[DFT-r2SCAN] cubic CaMg3Te4 (P-43m): energy of formation = -1.18 eV per atom
[DFT-HSE06] tetragonal HgPbS2 (P-4m2), 1.5 GPa: lowest optical phonon at the zone centre (negative if imaginary) = 15.96 cm⁻¹
[DFT-r2SCAN] Ir2PdZn4 (I4/mmm): density of states within about 0.2 eV of the Fermi level = 0.192 states/eV per atom
[DFT-HSE06] monoclinic KLa2NbO6 (C2/m) (remark: without LO-TO splitting): top optical phonon = 812 cm⁻¹
[DFT-PBEsol] tetragonal SrBaSi (P42/mmc): volume = 38.1 Å³ per atom
[PET-OMat-S (machine-learned potential)] tetragonal SnZrSe4 (I-4): volume = 34.8 Å³ per atom
[AM05] hexagonal WV3C4 (P-6m2), at the lattice parameters of WMo3C4: density of states within about 0.2 eV of the Fermi level = 1.014 states/eV per atom
[Stillinger-Weber (force field)] rhombohedral Cd3Hg2Zn2Te7 (R3m): bulk modulus = 46 GPa
[r2SCAN+D3(BJ)] triclinic HfSe2Br2 (P-1) (remark: doubtful): mean electron mass = 1.41 electron masses
[WC] HfFe4Pd (F-43m): density of states within about 0.2 eV of the Fermi level = 0.973 states/eV per atom, spin polarisation near the Fermi level = -27.76 %, largest spin moment on one atom = 2.070 μB
[MS1] hexagonal YWB4 (P6/mmm): density of states within about 0.2 eV of the Fermi level = 0.265 states/eV per atom
[GW (G₀W₀@r2SCAN)] MgCd2ZnSe4 (Pm), at 1 GPa: computed band gap = 2.37 eV
[DFT-HSE06] monoclinic NbMo3Al4 (Pm): volume = 15.4 Å³ per atom
[PET-OMAD-S (machine-learned potential)] CuInSe2 (P-4m2): elastic Debye temperature = 218.0 K [experiment: CuInSe2 (chalcopyrite, I-42d): Debye temperature = 221.9 K]
[DFT-r2SCAN] trigonal Zr3Nb2WN6 (P3m1): resistivity at 300 K = 119.6 μΩ cm
[DFT-r2SCAN] monoclinic CdHg2In3Sb3Se3 (Cm): lowest optical phonon at the zone centre (negative if imaginary) = 20.72 cm⁻¹
[PET-OMAD-S (machine-learned potential)] tetragonal GaAl2As2Sb (I-4m2): energy of formation = -0.26 eV per atom
[DFT-PBEsol] orthorhombic CaRh2C2 (Fddd): lowest optical phonon at the zone centre (negative if imaginary) = 106.4 cm⁻¹, electron-phonon coupling constant λ = 0.961, electrons' mean free path at 300 K = 2.025 nm
[PET-OMAD-S (machine-learned potential)] trigonal Nb2TiSiC4 (P3m1): energy of formation = 0.02 eV per atom
[r2SCAN+SOC] bct In, (100) biaxial strain, ε = -1.5% (remark: doubtful): energy relative to the unstrained cell = 2.798 meV/atom
[PET-OMat-S (machine-learned potential)] orthorhombic Cd2Hg2SSe2Te (Amm2): volume = 30.9 Å³ per atom
[r2SCAN+SOC] tetragonal MoAgZn2 (P4/mmm): energy of formation = 0.04 eV per atom
[PET-MAD-S 1.6 (machine-learned potential)] TlZnInCl6 (P312) (remark: without LO-TO splitting): top optical phonon = 280 cm⁻¹
[DFT-r2SCAN] tetragonal BaMg4Ge2Si (P4/mmm): lowest optical phonon at the zone centre (negative if imaginary) = 79.97 cm⁻¹
[DFT-PBEsol] monoclinic In3GaP4 (Pm): computed band gap = 0.63 eV [experiment: In0.75Ga0.25P (P63mc): band gap = 1.6 eV (nanostructure, 10 K, photoluminescence assigned to band-to-band emission)]
[DFT-HSE06] orthorhombic K2ZnTe2 (Ibam): computed smallest direct gap = 2.953 eV [experiment: band gap = 3.0 eV (powder, optical)]
[DFT-r2SCAN] orthorhombic Li5AgH4At2 (C222): volume = 16.1 Å³ per atom
[HSE06+D3(BJ)] rhombohedral CuAgS2C2O6F6 (R3): volume = 13.8 Å³ per atom
[DD-RSH-CAM] Ca5B3O9F (Cm), at 6 GPa: computed smallest direct gap = 8.756 eV
[DFT-HSE06] tetragonal Ba2ScO3F (P4/nmm), -0.8% [001] uniaxial strain: computed smallest direct gap = 5.282 eV, energy relative to the unstrained cell = 0.334 meV/atom, uniaxial stress, positive in tension = -0.803 GPa
[DFT-PBEsol] Ba3BPO3 (P63/mmc): energy of formation = -2.32 eV per atom
[DFT (LDA)] tetragonal Mg2SeTe (P4/mmm): volume = 22.9 Å³ per atom